Simulation summary

According to HSE06, chalcopyrite silver aluminum disulfide (I-42d, #122) (+1.2% biaxial strain in the (001) plane) has a calculated VBM–CBM gap of 3.14 eV. Experimentally, unstrained AgAlS2 (I-42d) has a band gap of 3.13 eV (single crystal, room-temperature gap).
According to LDA, Sr6AlFeO2 (Fm-3m, #225) (-1.5% uniaxial strain along [111], other dimensions held) has a calculated VBM–CBM gap of 0.00 eV.
At the B3LYP level, Mg6S2Te3Se (Cm, #8) shows a calculated VBM–CBM gap of 2.86 eV.
According to HSE06, silver aluminum oxide (P6_3/mmc, #194) has a calculated VBM–CBM gap of 2.89 eV. In the lab, AgAlO2 (Pna21) shows an optical gap of 2.8 eV (give or take 0.1, at an unstated temperature, by diffuse reflectance, on a powder).
According to N12-SX, YScGa2N4 (C2/m, #12) (on the lattice of YScIn2N4) has a calculated VBM–CBM gap of 2.46 eV.
At the PBEsol level, wurtzite ZnSe (P63mc) (+1% uniaxial strain along [11-20]) shows a calculated VBM–CBM gap of 1.24 eV. In experiments on unstrained ZnSe (wurtzite, P63mc), the band gap is 2.8 eV.
At the LDA level, Ni3PdAg (C2/c, #15) shows a calculated VBM–CBM gap of 0.00 eV.
At the HSE06 level, Mg2Zn2S3Te (Amm2, #38) (at 2 GPa) shows a calculated VBM–CBM gap of 2.04 eV.
According to WC, ZrPt2Ni (P4/mmm, #123) has a calculated VBM–CBM gap of 0.00 eV.
According to HSE06, CdIr3 (Imm2, #44) has a calculated VBM–CBM gap of 0.00 eV.
At the HSE06+D3 level, ZnPSeS2 (P-1, #2) shows a calculated VBM–CBM gap of 2.93 eV.
At the HSE06 level, YSeCl (F-43m, #216) (on the lattice of LaSeCl) shows a calculated VBM–CBM gap of 3.48 eV.
According to HSE06, CsTaOCl4 (C2, #5) has a calculated VBM–CBM gap of 4.35 eV.
According to PBEsol, CaAgAsO4 (I-4, #82) has a calculated VBM–CBM gap of 1.66 eV.
According to PBEsol, tin carbide (P4_2/mnm, #136) has a calculated VBM–CBM gap of 1.03 eV.
At the HSE06 level, Ca4AsPO (I4mm, #107) shows a calculated VBM–CBM gap of 2.03 eV.
According to LDA, AgNi4Zn5 (P4/mmm, #123) has a calculated VBM–CBM gap of 0.00 eV.
According to OFR2, MoNi3Zn2 (P4/mmm, #123) has a calculated VBM–CBM gap of 0.00 eV.
At the PBEsol level, Ba2CrVSO5 (I4mm, #107) (remark: not the ground state) shows a calculated VBM–CBM gap of 0.00 eV.
At the PBEsol level, BaAgO4 (P-1, #2) (remark: doubtful: it relaxed to a cell whose proportions differ from the given one's by over 8%) shows a calculated VBM–CBM gap of 0.82 eV.
According to HSE06, InGa2AsP2 (I-4m2, #119) has a calculated VBM–CBM gap of 1.61 eV.
According to HSE06, Cs2MoOI5 (I4mm, #107) (remark: not the ground state) has a calculated VBM–CBM gap of 1.64 eV.
At the HSE06 level, ScGe (Cmcm) (+1.5% shear strain between [001] and [100]) shows a calculated VBM–CBM gap of 0.00 eV.
According to HSE06+D3(BJ), ZrW3Se7Te (P3m1) has a calculated VBM–CBM gap of 0.00 eV.